Simulation summary

| Compound | Space group | Functional | Volume per atom [Å³ per atom] | measured |
|---|---|---|---|---|
| CsGeB₃O₇ | Pna2₁ | DFT (PBEsol) | 13.8 | volume 13.69 Å³/atom (293 K, diffraction) |